Computed values

Formula & Symmetry & System & experiment & Functional & Volume [Å³ per atom] \\
\hline
PrAuAl$_{3}$ & I4mm & - & - & DFT-PBEsol & 19.9 \\
Ba2YAgO4 & P4/mmm & - & - & DFT-r2SCAN & 20.1 \\
1T-palladium diselenide & - & ε_[0001] = +1.2%, uniaxial & unstrained PdSe2 (Pbca): volume 21.20 Å³/atom (diffraction) & revTPSS & 20.0 \\
Hf3Si & I-4 & - & - & MACE-MPA-0 (machine-learned potential) & 19.7 \\
CoPSe (cobalt phosphoselenide) & P2$_{1}$/c & - & - & DFT-r2SCAN & 14.9 \\
TaCo$_{4}$Al$_{5}$ & P4/mmm & biaxially strained by -0.5% in the (001) plane & - & DFT-HSE06 & 12.1 \\
Li2SiO3 & Cmc21 & +2.4% uniaxial strain along [010] & unstrained Li2SiO3 (Cmc21): volume 9.83 Å³/atom (298 K, diffraction) & DFT-PBEsol & 9.9 \\
LaY$_{2}$Co$_{4}$Ga$_{2}$ & C2/m & ε_[001] = +0.75%, uniaxial & - & PET-OMat-S (machine-learned potential) & 18.3 \\
TaS2 & R-3m & at 6 GPa & TaS2 (Fmm2) at ambient pressure: volume 35.06 Å³/atom (diffraction) & rev-vdW-DF2 & 17.8 \\
Ni$_{6}$AlS$_{2}$ & I4mm & - & - & PET-OMat-S (machine-learned potential) & 12.4 \\
NaPbLaBr$_{6}$ & P3 & - & - & DFT-PBEsol & 28.0 \\
ScInTe$_{3}$ & Cmc2$_{1}$ & - & - & HSE06+D3 & 33.3 \\